Within GGA-PBEsol, VNi2Al in Fm-3m is found to have a calculated energy gap of 0.00 eV. In experiments on VNi2Al (Fm-3m), the band gap is 0 eV (Heusler, a metal, no gap). MgZnLa2In2 in Cmcm was studied in PET-OMat-S (machine-learned potential), where its Voigt–Reuss–Hill shear modulus equals 18.23 GPa, its VRH-averaged elastic modulus E equals 48.02 GPa, its frequency of the highest optical mode at Γ in the computed cell equals 255.4 cm⁻¹, its ΔE vs. Immm order equals 9.514 meV atom⁻¹, its ν$_H$ equals 0.317 and its v$_L$ (polycrystal) equals 3.396 km/s. Within r²SCAN, Y3MoO6 in R-3 (+3% biaxial strain in the (10-10) plane) (remark: doubtful: a missing or small moment may come from starting with too little spin, or none) is found to have a mean atomic volume of 13.5 Å^3/atom. Within MACE-MPA-0 (machine-learned potential), hexagonal Mn$_3$Ga is found to have a Voigt–Reuss–Hill shear modulus of 60.10 GPa, a VRH-averaged elastic modulus E of 145.4 GPa, an elastic stiffness constant C$_{11}$ of 188.6 GPa, an elastic stiffness constant C$_{12}$ of 76.86 GPa, an elastic stiffness constant C$_{13}$ of 9.76 GPa and an elastic stiffness constant C$_{33}$ of 187.8 GPa. In3Ga2Sb5 in C2 was studied in SevenNet-l3i5 (machine-learned potential), where its ΔE$_f$ equals -0.13 eV per atom. hcp Ru in P63/mmc (-0.8% biaxial strain in the (0001) plane) was studied in GGA-PBEsol, where its mean atomic volume equals 13.2 Å^3/atom. When unstrained Ru (P63/mmc) is measured, the volume is 13.55 Å³/atom (diffraction). Within PET-MAD-S 1.6 (machine-learned potential), CuBSeS in P-4, No. 81 is found to have a ΔE$_f$ of -0.33 eV per atom. Within r²SCAN, SrCo$_2$NiF$_8$ in P2/m, No. 10 (remark: not the ground state; doubtful: it includes the strain energy of another functional's geometry) is found to have a ΔE$_f$ of -2.68 eV per atom. Within MACE-MPA-0 (machine-learned potential), RuIn$_3$ in P4$_2$/mnm, No. 136 (-1.6% strain applied along the [100] axis) is found to have a mean atomic volume of 22.6 Å^3/atom. Within r²SCAN, NiZrGeAs in P4/nmm (at 8 GPa) is found to have a mean atomic volume of 15.3 Å^3/atom. Within HSE, Y2ZrC3 in P-3m1 is found to have a density of states N(E) averaged over approximately E$_F$ ± 0.2 eV of 0.437 states/eV per atom. Within PET-OMat-S (machine-learned potential), Ag$_2$HgGeSe$_2$Te$_2$ in P1, No. 1 (ordered P1 structure with 67% unlike-atom pairs) is found to have a ΔE vs. C2 order of -1.434 meV atom⁻¹. Within r2SCAN+SOC, Cu₄PbSiS₄Se₂ in Cm ((001) biaxial strain, ε = -1.2%) is found to have a density of states N(E) averaged over approximately E$_F$ ± 0.4 eV of 0.311 states/eV per atom. MnFeHfSi$_2$ in I-4m2, No. 119 was studied in DFT-LDA, where its magnetic moment equals 0.52 μB/atom. Within GGA-PBEsol, Rh$_3$Zn$_2$As in P-3m1, No. 164 is found to have a lowest Γ-point phonon frequency excluding acoustic modes (imaginary reported as negative) of 119.6 cm⁻¹. Within v2-sregTM, Pb2ZrTaO6 in Fm-3m is found to have a density of states N(E) averaged over approximately E$_F$ ± 0.2 eV of 0.419 states/eV per atom. AuCd4 in I4/m (on the lattice of AuAg4) was studied in SevenNet-l3i5 (machine-learned potential), where its elastic stiffness constant C$_{44}$ equals 13.35 GPa, its ν$_H$ equals 0.448, its v$_L$ (polycrystal) equals 3.640 km/s, its transverse elastic wave velocity in the polycrystal equals 1.117 km/s and its Debye temperature from elastic wave velocities equals 144.3 K. Ca2AuO2I in R-3m was studied in GGA-PBEsol, where its Debye temperature from elastic wave velocities equals 242.1 K. Within DSH, Na$_2$LiCu$_3$C$_6$ in R32, No. 155 is found to have a calculated smallest valence-to-conduction band gap at the same k-point of 4.439 eV and a median optical excitation energy of 7.693 eV. TiAl$_3$Cu$_{12}$ in Fmm2, No. 42 (-1% strain applied along the [100] axis) was studied in r²SCAN, where its unit-cell edge length a equals 8.348 Å, its cell parameter along the b axis equals 10.24 Å, its c-axis lattice parameter equals 9.079 Å, its volumetric mass density equals 7.627 g/cm3, its mean nearest-neighbor separation equals 2.521 Å and its shortest center-to-vertex distance in the Cu coordination polyhedron equals 2.511 Å. Mg2In2O5 in P63/mmc was studied in MACE-MPA-0 (machine-learned potential), where its ΔE$_f$ equals -2.12 eV per atom. Within MACE-MPA-0 (machine-learned potential), Rb$_2$H$_4$AsPO$_8$ in C2, No. 5 is found to have a mean atomic volume of 14.7 Å^3/atom. ε-Ag$_3$Sn in Pmmn, No. 59 (+2% equibiaxial strain in (100)) was studied in r²SCAN, where its mean atomic volume equals 19.2 Å^3/atom. Measurements on unstrained Ag3Sn (Pmmn) find a volume of 18.49 Å³/atom (diffraction). CsRb2ReO4 in I-42m was studied in GGA-PBEsol, where its Voigt–Reuss–Hill shear modulus equals 12.42 GPa, its VRH-averaged elastic modulus E equals 32.85 GPa, its elastic stiffness constant C$_{11}$ equals 71.43 GPa, its elastic stiffness constant C$_{12}$ equals 29.64 GPa and its elastic stiffness constant C$_{13}$ equals 19.18 GPa. Within PET-MAD-S 1.6 (machine-learned potential), Al5P3As2 in C2 is found to have a ΔE$_f$ of -0.68 eV per atom. Within AM05, LaHf in Pm-3m, No. 221 (remark: without LO-TO splitting) is found to have a highest Γ-point phonon frequency of 128 cm⁻¹. Within r²SCAN, Ba$_2$SrMnO$_6$ in Fm-3m, No. 225 is found to have a volumetric mass density of 5.654 g/cm3, a mean nearest-neighbor separation of 2.133 Å, a unit-cell edge length a of 8.448 Å and a mean distance d$_{avg}$ of the 6 nearest atoms from the Sr site of 2.372 Å. Within SCAN0, PbSnMgTe3 in Imm2 (+1% biaxial strain in the (100) plane) is found to have a calculated energy gap of 1.05 eV. Within PET-OMAD-S+D3(BJ) (machine-learned potential), Al$_2$SeSCl$_2$ in Pm, No. 6 is found to have a mean atomic volume of 23.2 Å^3/atom. Within r2SCAN+rVV10, C$_8$H$_6$BrN$_3$O$_2$ in P-1, No. 2 (-1.2% equibiaxial strain in (001)) (remark: doubtful) is found to have a CBM effective mass of 3.90 m₀. Ag12In3Au in Im-3m was studied in r²SCAN, where its density of states N(E) averaged over approximately E$_F$ ± 0.4 eV equals 0.263 states/eV per atom. Within PET-OMat-S (machine-learned potential), TaVPt$_2$ in P4/mmm, No. 123 is found to have a lowest Γ-point phonon frequency excluding acoustic modes (imaginary reported as negative) of 39.64 cm⁻¹.